Computed values

We ran DFT-PBEsol on Ti2Cu3 in I4/mmm ((001) in-plane biaxial strain of -1%) and found that its volume per atom is 13.3 A^3/atom. Experimentally, unstrained Ti2Cu3 (I4/mmm) has a volume of 13.77 Å³/atom (diffraction).

When C4H12Br4FeP in F-43m is calculated with DSH, the largest single-site spin moment (m_max) is 4.359 Bohr magnetons.

We ran DFT-r2SCAN on Mg4SSe2Te in Pmm2 (at a pressure of 2 GPa) and found that its conduction-band effective mass is 0.27 m_e.

We ran TASK on HgS (mercuric sulfide) in R3m (remark: doubtful) and found that its strong-absorption onset (α = 10 μm⁻¹) is 2.206 eV.

When Co5PtAl6 in Cmmm is calculated with DFT-PBEsol, the average DOS within approximately ±0.4 eV of the Fermi level is 0.503 states/eV per atom, the spin polarization P close to the Fermi level is 21.00 % and the largest single-site spin moment (m_max) is 0.329 Bohr magnetons.

When Ni2Mo2Si3Ge in P4mm is calculated with DFT (LDA), the average DOS within approximately ±0.2 eV of the Fermi level is 0.712 states/eV per atom.

We ran EAM (force field) on CoPtCu5 in R3m (under biaxial strain of +2.4% in the (0001) plane, other dimensions fixed) and found that its strain energy per atom is 12.84 meV/atom and its mean in-plane stress (negative in compression) is 6.612 GPa.

When GeSiO4 in F-43m is calculated with DFT-HSE06, the volume per atom is 18.7 A^3/atom.

We ran DFT-PBEsol on BaAg2SnSe4 in P-42c (remark: doubtful: the cell's symmetry or starting geometry may have kept it from a lower structure) and found that its E_form is -0.59 eV per atom.

When CoB in Pnma (-0.75% biaxial strain in the (100) plane) is calculated with DFT-r2SCAN, the average DOS within approximately ±0.2 eV of the Fermi level is 0.234 states/eV per atom, the strain energy per atom is 1.542 meV/atom and the mean in-plane stress (negative in compression) is -3.879 GPa.

We ran MACE-MPA-0 (machine-learned potential) on NbTaCu2Al4 in C2 and found that its Hill shear modulus is 54.34 GPa, its VRH Young's modulus is 145.5 GPa, its isotropic Poisson ratio (VRH) is 0.339, its vL (polycrystal) is 5.692 km/s, its polycrystalline transverse sound velocity is 2.809 km/s and its θD from the mean sound velocity is 377.9 K.

When Mg2SnSiAs4 in I-4 is calculated with GLLB-SC, the hole effective mass mh* harmonically averaged over directions is 0.372 m_e.

When Cu6CoNi in P-6m2 is calculated with DFT-r2SCAN, the average DOS within approximately ±0.2 eV of the Fermi level is 0.466 states/eV per atom, the spin polarization P close to the Fermi level is -26.04 % and the largest single-site spin moment (m_max) is 1.909 Bohr magnetons.

We ran DFT-PBEsol on BaScB2O6 in R-3 and found that its E_form is -2.79 eV per atom.

When CoPd3 in P63/mmc is calculated with TASK, the average DOS within approximately ±0.2 eV of the Fermi level is 0.989 states/eV per atom, the spin polarization P close to the Fermi level is -75.93 % and the largest single-site spin moment (m_max) is 2.363 Bohr magnetons. Measurements on CoPd3 (phase not stated) find an ordered moment of 1.92 μB (for Co, neutron diffraction).

We ran DFT-PBEsol on CrNbCN in P4/mmm ((001) in-plane biaxial strain of +1.6%) and found that its volume per atom is 10.2 A^3/atom.